CsK2Cl3 in P-3m1 / WC / average volume per atom: 34 Å³ per atom
K$_2$SrOsO$_6$ in Fm$\bar{3}$m, No. 225 / r²SCAN / average volume per atom: 16 Å³ per atom
NiSi$_2$ in P4/mmm, No. 123 / rVV10 / average volume per atom: 14 Å³ per atom [experiment: NiSi2 (Fm-3m): volume 13.17 Å³/atom (diffraction)]
AlB$_3$N$_4$ in P$\bar{4}$m2, No. 115, +3.6% (001) biaxial strain / r²SCAN / average volume per atom: 7 Å³ per atom